Computed values

CdZn15Nb8N24 (P1) by r²SCANh → average volume per atom 12.7 Å^3/atom
ordered ZnTe0.75Se0.25 (P-43m, cubic), Al in an interstitial position by r²SCAN+rVV10, against HSE06's band edges → deepest defect level measured from the nearest band edge 0.77 eV
Ir1 Mn3 Ta2 (P6_3/mmc, hexagonal), (10-12) slab by r²SCAN → surface energy 2.77 J m-2
Ca1 Fe4 O6 (Cmcm, orthorhombic) by r²SCAN → average volume per atom 10.4 Å^3/atom; vs expt.: volume = 10.61 Å³/atom (diffraction)